First-principles data

Mg3ZnSTe3 (space group R3m) by DFT-PBEsol => speed of sound (shear waves, polycrystal) 1.979 km/s, θD^el 215.1 K
TiTaNiGa5 (space group P4/mmm), on the lattice of TiTaNiAl5 by DFT-PBEsol => speed of sound (shear waves, polycrystal) 2.691 km/s, θD^el 362.3 K
V8Ru3Pd (space group P4/mmm) by DFT-PBEsol => speed of sound (shear waves, polycrystal) 3.118 km/s, θD^el 441.9 K
Li2Ga2Se3Te (space group C2) by PBEsol+D3(BJ) => speed of sound (shear waves, polycrystal) 1.829 km/s, θD^el 212.9 K
ordered In0.5Al0.5S (space group Cm) by DFT-PBEsol => speed of sound (shear waves, polycrystal) 2.107 km/s, θD^el 243.0 K
Lu2AsTe (space group P-6m2) by PET-OMAD-S (machine-learned potential) => speed of sound (shear waves, polycrystal) 1.695 km/s, θD^el 193.0 K
RuGa2 (space group P4/mmm) by DFT-HSE06 => speed of sound (shear waves, polycrystal) 3.085 km/s, θD^el 400.6 K; vs observed: RuGa2 (orthorhombic TiSi2 type, Fddd): Debye temperature = 450 K (ceramic, from elastic constants, ultrasonic pulse echo)
Ni2Co4Al3 (space group P-3m1) by DFT-r2SCAN => speed of sound (shear waves, polycrystal) 3.182 km/s, θD^el 469.1 K
La2Rh4FeBi3 (space group P-4m2) by DFT-r2SCAN (remark: not the ground state) => speed of sound (shear waves, polycrystal) 1.513 km/s, θD^el 181.6 K
Cs3H2F (space group Cmcm) by SevenNet-0 (machine-learned potential) => speed of sound (shear waves, polycrystal) 1.492 km/s, θD^el 153.7 K
CaMnF6 (space group P312) by PBEsol+U => speed of sound (shear waves, polycrystal) 2.342 km/s, θD^el 333.6 K
MgHfRh4Zn2 (space group I4mm) by MACE-MPA-0 (machine-learned potential) => speed of sound (shear waves, polycrystal) 2.643 km/s, θD^el 357.6 K
Zn2HgS2Te (space group Cm) by DFT-PBEsol => speed of sound (shear waves, polycrystal) 1.996 km/s, θD^el 231.5 K
IrCo4Ni3 (space group P3m1) by DFT-PBEsol => speed of sound (shear waves, polycrystal) 3.216 km/s, θD^el 479.3 K
CdHgZn2Te4 (space group Amm2), Cm order with 46% unlike pairs by MACE-MPA-0+D3(BJ) (machine-learned potential) => speed of sound (shear waves, polycrystal) 1.552 km/s, θD^el 164.1 K
LaIrSbO6 (space group P-31c) by MACE-MPA-0 (machine-learned potential) => speed of sound (shear waves, polycrystal) 2.488 km/s, θD^el 343.9 K